Calculations on CsCaBiBr6 in P-31m with DFT-r2SCAN (remark: doubtful) yield a hole conductivity effective mass (directional harmonic mean) of 1.759 mₑ.
With DFT (LDA), we obtain for Sc2CuAgO4 in P-6m2 a calculated band-gap energy of 2.12 eV.
With PET-OMat-S (machine-learned potential), we obtain for LaMnSiN in P4/nmm (-2.4% uniaxial strain along [001]) a cell volume per atom of 15.6 Å³ per atom.
In the lab, NpSe (Fm-3m) shows an ordered moment of 1.3 μB (for Np). Calculations on neptunium monoselenide in Fm-3m with DFT (LDA) yield a density of states N(E) averaged over approximately EF ± 0.2 eV of 3.645 states/eV per atom, a mean Fermi speed of 0.980 10⁵ m/s, a spin polarisation near the Fermi level of 81.10 % and a largest local spin magnetic moment μ_spin of 3.653 μ_B.
Experimentally, Sb2S3 (amorphous) at ambient pressure has a refractive index of 2.943 (at 800 nm, ellipsometry). Calculations on antimony trisulfide in R-3c (at 0.5 GPa) with DFT-PBEsol (remark: doubtful: it relaxed to a cell whose proportions differ from the given one's by over 8%) yield an onset of the high-absorption region (α ≥ 10/μm) of 1.247 eV, a 589 nm reflectivity of 51.49 %, a refractive index n (λ = 589 nm) of 4.619, an optical constant k at λ = 589 nm of 2.552, a refractive index n (λ = 193 nm) of 1.270 and an optical constant k at λ = 193 nm of 1.792.
With GW (G₀W₀@r²SCAN), we obtain for ZnSnAsP in I212121 (+1.2% strain applied along the [100] axis) a calculated lowest direct bandgap of 1.095 eV.
Experimentally, unstrained TiRh (P4/mmm) has a volume of 14.60 Å³/atom (diffraction). Calculations on TiRh in P4/mmm (+3% uniaxial strain along [001]) with TM yield a cell volume per atom of 14.8 Å³ per atom.
Calculations on MgCdAgInS4 in Cm with DFT-PBEsol yield a median photon energy hν for optical transitions of 5.165 eV.
With MS2, we obtain for Cr2TaMoC4 in Pmm2 (-1.5% strain applied along the [010] axis) a density of states N(E) averaged over approximately EF ± 0.2 eV of 0.480 states/eV per atom.
Calculations on Na2InAlTe4 in I-4 with vdW-DF3-opt2 yield a cell volume per atom of 35.6 Å³ per atom.
With DFT-r2SCAN, we obtain for ZnCdMnNbO6 in P1 (AFM, alternating (001) planes) a density of 6.195 g/cm3 and a nearest-neighbor distance averaged over all atoms of 1.948 Å.
Calculations on Sr3ZrTi2O9 in Cmmm (at 6 GPa) with GW (G₀W₀@HSE06) yield a calculated lowest direct bandgap of 4.623 eV.